Calculated properties

GaAlTe3 in Cc / HSE06 / volume: 32.3 Å^3/atom
Ca2 Hg1 Te4 Zn1 in I-42m, #121 / r2SCAN / volume: 37.8 Å^3/atom
Ga1 Hg1 Sb1 Te1 in Pmn21, #31 / r2SCAN+rVV10 / volume: 31.3 Å^3/atom
Ca2(C2O4)Cl2·2H2O in C2/m, #12 / r2SCAN / volume: 11.8 Å^3/atom; vs experiment: volume = 11.88 Å³/atom (diffraction)